Simulation summary

According to HSE06+D3(BJ), MgTl2S4 (R-3m) has a computed VBM–CBM gap of 1.37 eV.
At the DFT-HSE06 level, LaPt4Zn2 (I4/mmm) shows a density of electronic states g(E) within roughly 0.2 eV on either side of the Fermi level of 0.358 states/eV per atom.
As measured, LiAlGe (F-43m) has a volume of 17.81 Å³/atom (293 K, diffraction). According to DFT-PBEsol, half-Heusler LiAlGe has an average volume per atom of 17.6 Å^3/atom.
According to r²SCAN+D3(BJ), HfNb3S6Te2 (P3m1) (remark: without LO-TO splitting) has a highest-frequency Γ mode without LO–TO splitting of 386 1/cm.
At the DFT-r2SCAN level, fluorite-type PtGa2 (+2% [001] uniaxial strain, lateral dimensions fixed) shows a density of electronic states g(E) within roughly 0.2 eV on either side of the Fermi level of 0.362 states/eV per atom, an average Fermi velocity of 11.08 10⁵ m/s, an orientationally averaged unscreened plasma frequency of 8.387 eV, an in-plane Drude plasma frequency of 8.283 eV, a bare c-axis plasma frequency ω_p,c of 8.592 eV and a direction-averaged ρλ of 8.205 10⁻¹⁶ Ω m².
According to DFT-PBEsol, Mg2CdSe3 (Cc) has a mean clamped-ion dielectric constant of 5.488 and an isotropically averaged refractive index n(λ → ∞) of 2.343.
At the DFT-r2SCAN level, Ca3ZnO4 (Pm) shows a density ρ of 3.413 g cm⁻³, an avg. NN distance r_NN of 2.141 Å, an a-axis length of 4.775 Å, a cell parameter along the b axis of 3.819 Å, a lattice constant c of 6.660 Å and an interaxial angle β in the conventional cell of 90.09 deg.
According to DFT-PBEsol, KNiF2Cl2 (P4/mmm) has a ΔE_f of -1.48 eV per atom.
According to DFT (LDA), MoCuAl2 (P4/mmm) has an average volume per atom of 13.5 Å^3/atom.
At the r²SCAN+SOC level, TaNb2Au6Pb3 (Cmmm) shows a computed VBM–CBM gap of 0.00 eV.
At the PET-MAD-S 1.6 (machine-learned potential) level, NbCoMo4 (Cmm2) (+1.6% biaxial strain parallel to (001)) shows a lowest zone-center optical phonon frequency (negative if imaginary) of 50.49 1/cm.
At the DFT-PBEsol level, TiPtCu (P-6m2) (remark: without LO-TO splitting) shows a highest-frequency Γ mode without LO–TO splitting of 246 1/cm.
According to B3PW91, BaSeBr (Immm) (-3% [010] uniaxial strain) has a computed VBM–CBM gap of 2.88 eV.
According to DFT-PBEsol, TaRuAl (I4mm) has a direction-averaged ρλ of 22.78 10⁻¹⁶ Ω m², a bulk resistivity × MFP, basal plane of 24.71 10⁻¹⁶ Ω m², a ρλ along the c-axis of 19.69 10⁻¹⁶ Ω m², a Poisson's ratio from the Hill-averaged bulk and shear moduli of 0.294, a v_L (polycrystal) of 5.404 km/s and an aggregate shear-wave velocity V_S of 2.921 km/s.
At the DFT-r2SCAN level, V3Co2Ir (C2/m) shows an average volume per atom of 12.2 Å^3/atom.
According to DFT-PBEsol, ZrVAl2 (P4/mmm) has a bulk resistivity × MFP, basal plane of 10.84 10⁻¹⁶ Ω m², a ρλ along the c-axis of 11.43 10⁻¹⁶ Ω m², a Poisson's ratio from the Hill-averaged bulk and shear moduli of 0.287, a v_L (polycrystal) of 6.506 km/s, an aggregate shear-wave velocity V_S of 3.555 km/s and a Debye temperature (elastic) of 465.6 K.